First-principles data

| compound | symmetry | case | method | remark | result | expt. |
|---|---|---|---|---|---|---|
| La5Cr3P | P63/mcm | - | GGA-PBE | - | maximum site-projected spin moment 3.710 Bohr magnetons | - |
| FeI3O9 | P63 | - | optB88-vdW | not the ground state; doubtful | maximum site-projected spin moment 3.920 Bohr magnetons | ordered moment 4.08 μB (for Fe, 1.6 K, neutron powder diffraction) |
| ordered Cs0.5Rb0.5NiF4 | P4/nmm | - | r²SCAN | - | maximum site-projected spin moment 2.140 Bohr magnetons | - |
| Ba2Zr2Co3O8 | I4/mmm | - | GGA-PBEsol | doubtful | maximum site-projected spin moment 1.299 Bohr magnetons | - |
| CuCrHfSe4 | P2/m | -2% axial strain in the [001] direction | GGA-PBEsol | - | maximum site-projected spin moment 2.815 Bohr magnetons; elastic strain energy 2.120 meV atom⁻¹; applied uniaxial stress (σ > 0 for tension) -1.718 GPa | - |
| FeCl3 | Pm-3m | at 8 GPa | GGA-PBE | - | maximum site-projected spin moment 3.460 Bohr magnetons | FeCl3 (R-3) at ambient pressure: ordered moment 4.3 μB (for Fe, 4.2 K) |
| PdV2O4 | Imma | - | PBE+U | - | maximum site-projected spin moment 1.950 Bohr magnetons | - |
| NiF2 | P42/mnm | on the lattice of VF2 | GGA-PBE | - | maximum site-projected spin moment 1.724 Bohr magnetons | unstrained NiF2 (rutile, P42/mnm): ordered moment 2 μB (for Ni) |
| Cs3CuCrO4 | Amm2 | - | r²SCAN | - | maximum site-projected spin moment 2.820 Bohr magnetons | - |
| Li3TlV2O6 | Pc | - | r²SCAN | - | maximum site-projected spin moment 1.030 Bohr magnetons | - |
| ZnFeGaO4 | Imma | - | r²SCAN | - | maximum site-projected spin moment 4.150 Bohr magnetons | - |
| CoGe | Pm-3m | - | HSE03 | - | maximum site-projected spin moment 1.088 Bohr magnetons | - |
| Fe6InO8 | Fm-3m | - | PBE+U | - | maximum site-projected spin moment 3.700 Bohr magnetons | - |
| ordered Ba0.5Ca0.5MnO3 | P4/mmm | - | HSE | not the ground state | maximum site-projected spin moment 2.614 Bohr magnetons | - |
| RbPdFeF5 | Imma | - | r²SCAN | - | maximum site-projected spin moment 3.810 Bohr magnetons | - |
| CaPbCrNbO6 | F-43m | - | GGA-PBE | - | maximum site-projected spin moment 2.645 Bohr magnetons | - |
| CoMn | R-3m | [11-20]–[0001] shear strain: +1.2% | LDA (VWN) | doubtful | maximum site-projected spin moment 0.000 Bohr magnetons | - |
| VSe2 | - | two-dimensional (2D) nanosheet | GGA-PBE | doubtful | maximum site-projected spin moment 0.762 Bohr magnetons | - |
| FeNi2Hg3 | Fd-3m | - | GGA-PBE | - | maximum site-projected spin moment 2.970 Bohr magnetons | - |
| AgNiSb | Pna21 | - | GGA-PBE | - | maximum site-projected spin moment 0.000 Bohr magnetons | - |
| CrAl2N3 | Pmmn | - | WC | not the ground state | maximum site-projected spin moment 2.154 Bohr magnetons | - |
| VSnSe4 | P-3m1 | - | HSE | - | maximum site-projected spin moment 1.334 Bohr magnetons | - |
| Li3CuF6 | R-3 | - | GGA-PBE | - | maximum site-projected spin moment 1.068 Bohr magnetons; ΔE relative to Pna21 1.48 meV atom⁻¹ | - |
| MnO2 | Fd-3m | - | GGA-PBE | - | maximum site-projected spin moment 2.847 Bohr magnetons | MnO2 (rutile, P42/mnm): ordered moment 2.34 μB (for Mn, neutron scattering) |